Computed values

| formula | symmetry | case | method | remark | net spin moment [Bohr magnetons per atom] | measured |
|---|---|---|---|---|---|---|
| Fe₂CoPd | P4/mmm | (001) plane strained biaxially by -3.6% | SCAN | - | 2.00 | - |
| MnPO₄ | Cmcm | ε_biax = +2% in the (001) plane, all other strains zero | DFT (PBEsol) | - | 0.67 | - |
| MnFePt | Fmm2 | - | DFT (PBE) | - | 0.00 | - |
| CdV₂As₂O₁₀ | Fdd2 | - | PBE+U | - | 0.13 | - |
| CoPt | Pmma | - | DFT (PBEsol) | - | 1.14 | CoPt (tetragonal, P4/mmm): saturation moment per atom = 1.18 μB (low temperature) |
| CrTiCN | Cm | +2.4% biaxial strain in the (001) plane, other dimensions held | DFT (PBEsol) | - | 0.00 | - |
| MnSe | R3̄m | (112̄0) plane strained biaxially by -2% | DFT (PBEsol) | - | 0.00 | - |
| MnO₂ | Pnnm | under uniaxial strain of +3% in the [001] direction | DFT (PBEsol) | - | 0.00 | - |
| Fe2CoNi | P4/mmm | - | rVV10 | - | 1.92 | - |
| NiHfO₃ | R3c | cell parameters taken from NiTiO₃ | r2SCAN meta-GGA | - | 0.00 | - |
| Sr₂CoMoO₆ | Fm3̄m | at 2 gigapascals | DFT (PBE) | - | 0.30 | - |
| PtMn3 | Pm-3m | - | PW91 | not the ground state | 0.60 | - |
| double perovskite Ba₂CoWO₆ | - | (001) plane strained biaxially by -1.5% | DFT (PBE) | - | 0.30 | unstrained Ba2CoWO6 (Fm-3m): saturation moment per atom = 0.21 μB (in a saturating field, 1.6 K, pulsed-field magnetization) |
| PbSrFeBiO₆ | F4̄3m | - | WC | not the ground state | 0.29 | - |
| Mn₂Au₃Ni₃ | P4̄m2 | cell parameters taken from Mn₂Pd₃Ni₃ | DFT-LDA | - | 1.13 | - |
| Zr3CrN4 | Pm-3m | - | DFT (PBEsol) | - | 0.38 | - |
| Fe6PtNi | P4/mmm | - | DFT (PBEsol) | - | 2.12 | - |
| L10 PtMn | - | - | DFT-LDA | not the ground state | 2.16 | - |
| FeCoB₂ | P2₁/m | - | DFT (PBE) | - | 0.27 | - |
| Cu₂ZnSnO₄ | P3̄m1 | at 2 gigapascals | DFT-LDA | - | 0.06 | - |
| CeRhCd₂In₃ | P4̄m2 | - | DFT (PBEsol) | - | 0.09 | - |
| CoAg | R-3m | - | r2SCAN meta-GGA | - | 0.91 | - |
| Ni₃B₂MnO₈ | Pmc2₁ | - | r2SCAN meta-GGA | - | 0.64 | - |
| Mn2Ag5O6 | P-31m | - | PBE+U | - | 0.54 | - |